DFT results

| Crystal | Space group | Theory | Remark | Result | measured |
|---|---|---|---|---|---|
| monoclinic CrP2O7 | P21 | Boltzmann equation in r2SCAN+U | without scattering by spins | κ_lat anisotropy ratio (max/min) at 300 K from BTE calculations using r2SCAN with a Hubbard U correction 1.96; κ_lat along the lowest-conductivity axis (T = 300 K, BTE, r²SCAN+U) 3.06 W m⁻¹ K⁻¹; mean phonon thermal conductivity κ_ph at 300 K calculated using r2SCAN with a Hubbard U correction 4.09 W m⁻¹ K⁻¹ | - |
| CrVMoO7 | P-1 | Boltzmann equation in r2SCAN+U | without scattering by spins | κ_lat anisotropy ratio (max/min) at 300 K from BTE calculations using r2SCAN with a Hubbard U correction 1.51; κ_lat along the lowest-conductivity axis (T = 300 K, BTE, r²SCAN+U) 2.06 W m⁻¹ K⁻¹; mean phonon thermal conductivity κ_ph at 300 K calculated using r2SCAN with a Hubbard U correction 2.48 W m⁻¹ K⁻¹ | - |
| mullite-type Bi2Fe4O9 | - | Boltzmann equation in r2SCAN+U | without scattering by spins | κ_lat anisotropy ratio (max/min) at 300 K from BTE calculations using r2SCAN with a Hubbard U correction 1.34; κ_lat along the lowest-conductivity axis (T = 300 K, BTE, r²SCAN+U) 3.14 W m⁻¹ K⁻¹; mean phonon thermal conductivity κ_ph at 300 K calculated using r2SCAN with a Hubbard U correction 3.72 W m⁻¹ K⁻¹ | - |
| La3Mo2O10 | P1 | Boltzmann equation in r2SCAN+U | without scattering by spins | κ_lat anisotropy ratio (max/min) at 300 K from BTE calculations using r2SCAN with a Hubbard U correction 1.30; κ_lat along the lowest-conductivity axis (T = 300 K, BTE, r²SCAN+U) 2.04 W m⁻¹ K⁻¹; mean phonon thermal conductivity κ_ph at 300 K calculated using r2SCAN with a Hubbard U correction 2.28 W m⁻¹ K⁻¹ | - |
| triclinic NiNbO3 | P-1 | Boltzmann equation in r2SCAN+U | without scattering by spins | κ_lat anisotropy ratio (max/min) at 300 K from BTE calculations using r2SCAN with a Hubbard U correction 1.18; κ_lat along the lowest-conductivity axis (T = 300 K, BTE, r²SCAN+U) 8.87 W m⁻¹ K⁻¹; directionally averaged κ_L at 300 K (BTE, r2SCAN+U) 9.88 W m⁻¹ K⁻¹ | - |
| cubic K2LiCuF6 | Fm-3m | Boltzmann equation in r2SCAN+U | without scattering by spins | κ_lat anisotropy ratio (max/min) at 300 K from BTE calculations using r2SCAN with a Hubbard U correction 1.00; κ_lat along the lowest-conductivity axis (T = 300 K, BTE, r²SCAN+U) 2.31 W m⁻¹ K⁻¹; mean phonon thermal conductivity κ_ph at 300 K calculated using r2SCAN with a Hubbard U correction 2.31 W m⁻¹ K⁻¹ | - |
| triclinic SrMgV(PO4)2 | P-1 | Boltzmann equation in r2SCAN+U | without scattering by spins | κ_lat anisotropy ratio (max/min) at 300 K from BTE calculations using r2SCAN with a Hubbard U correction 1.48; κ_lat along the lowest-conductivity axis (T = 300 K, BTE, r²SCAN+U) 2.15 W m⁻¹ K⁻¹; mean phonon thermal conductivity κ_ph at 300 K calculated using r2SCAN with a Hubbard U correction 2.59 W m⁻¹ K⁻¹ | - |
| monoclinic Ca3MnO4 | C2/m | Boltzmann equation in r2SCAN+U | without scattering by spins | κ_lat anisotropy ratio (max/min) at 300 K from BTE calculations using r2SCAN with a Hubbard U correction 1.39; κ_lat along the lowest-conductivity axis (T = 300 K, BTE, r²SCAN+U) 4.64 W m⁻¹ K⁻¹; directionally averaged κ_L at 300 K (BTE, r2SCAN+U) 5.34 W m⁻¹ K⁻¹; average lattice thermal conductivity at 300 K for a grain size of 20 nm (r2SCAN+U) 3.1 W m⁻¹ K⁻¹ | - |
| delafossite CuFeO2 | - | Boltzmann equation in r2SCAN+U | without scattering by spins | κ_lat anisotropy ratio (max/min) at 300 K from BTE calculations using r2SCAN with a Hubbard U correction 1.96; κ_lat along the lowest-conductivity axis (T = 300 K, BTE, r²SCAN+U) 17.81 W m⁻¹ K⁻¹; directionally averaged κ_L at 300 K (BTE, r2SCAN+U) 23.49 W m⁻¹ K⁻¹; average lattice thermal conductivity at 300 K for a grain size of 50 nm (r2SCAN+U) 9.8 W m⁻¹ K⁻¹ | thermal conductivity = 6 W/(m K) (304 K) |
| tetragonal PtVO4 | I41md | Boltzmann equation in r2SCAN+U | without scattering by spins | κ_lat anisotropy ratio (max/min) at 300 K from BTE calculations using r2SCAN with a Hubbard U correction 1.53; κ_lat along the lowest-conductivity axis (T = 300 K, BTE, r²SCAN+U) 22.51 W m⁻¹ K⁻¹; directionally averaged κ_L at 300 K (BTE, r2SCAN+U) 26.50 W m⁻¹ K⁻¹ | - |
| orthorhombic VO | Pmmn | Boltzmann equation in r2SCAN+U | without scattering by spins | κ_lat anisotropy ratio (max/min) at 300 K from BTE calculations using r2SCAN with a Hubbard U correction 1.32; κ_lat along the lowest-conductivity axis (T = 300 K, BTE, r²SCAN+U) 55.73 W m⁻¹ K⁻¹; directionally averaged κ_L at 300 K (BTE, r2SCAN+U) 63.88 W m⁻¹ K⁻¹; average lattice thermal conductivity at 300 K for a grain size of 20 nm (r2SCAN+U) 16.1 W m⁻¹ K⁻¹ | - |
| tetragonal CaMg6MnO8 | P4/mmm | Boltzmann equation in r2SCAN+U | without scattering by spins | κ_lat anisotropy ratio (max/min) at 300 K from BTE calculations using r2SCAN with a Hubbard U correction 1.03; κ_lat along the lowest-conductivity axis (T = 300 K, BTE, r²SCAN+U) 13.99 W m⁻¹ K⁻¹; directionally averaged κ_L at 300 K (BTE, r2SCAN+U) 14.31 W m⁻¹ K⁻¹; average lattice thermal conductivity at 300 K for a grain size of 20 nm (r2SCAN+U) 4.96 W m⁻¹ K⁻¹ | - |
| trigonal MnAs2O6 | P-31m | Boltzmann equation in r2SCAN+U | without scattering by spins | κ_lat anisotropy ratio (max/min) at 300 K from BTE calculations using r2SCAN with a Hubbard U correction 2.76; κ_lat along the lowest-conductivity axis (T = 300 K, BTE, r²SCAN+U) 6.62 W m⁻¹ K⁻¹; directionally averaged κ_L at 300 K (BTE, r2SCAN+U) 14.37 W m⁻¹ K⁻¹; average lattice thermal conductivity at 300 K for a grain size of 20 nm (r2SCAN+U) 5.93 W m⁻¹ K⁻¹ | - |
| orthorhombic InMoO4 | Cmmm | Boltzmann equation in r2SCAN+U | without scattering by spins | κ_lat anisotropy ratio (max/min) at 300 K from BTE calculations using r2SCAN with a Hubbard U correction 2.71; κ_lat along the lowest-conductivity axis (T = 300 K, BTE, r²SCAN+U) 9.74 W m⁻¹ K⁻¹; directionally averaged κ_L at 300 K (BTE, r2SCAN+U) 16.65 W m⁻¹ K⁻¹; average lattice thermal conductivity at 300 K for a grain size of 20 nm (r2SCAN+U) 8.07 W m⁻¹ K⁻¹ | - |
| monoclinic Li3CuFe2O6 | C2/m | Boltzmann equation in r2SCAN+U | without scattering by spins | κ_lat anisotropy ratio (max/min) at 300 K from BTE calculations using r2SCAN with a Hubbard U correction 2.62; κ_lat along the lowest-conductivity axis (T = 300 K, BTE, r²SCAN+U) 4.38 W m⁻¹ K⁻¹; mean phonon thermal conductivity κ_ph at 300 K calculated using r2SCAN with a Hubbard U correction 8.38 W m⁻¹ K⁻¹ | - |
| monoclinic Li4Co3Fe(PO4)4 | Pm | Boltzmann equation in r2SCAN+U | without scattering by spins | κ_lat anisotropy ratio (max/min) at 300 K from BTE calculations using r2SCAN with a Hubbard U correction 1.45; lattice thermal conductivity κ_l along the lowest-conductivity direction, calculated with r²SCAN+U at 300 K 2.38 W m⁻¹ K⁻¹; directionally averaged κ_L at 300 K (BTE, r2SCAN+U) 2.95 W m⁻¹ K⁻¹ | - |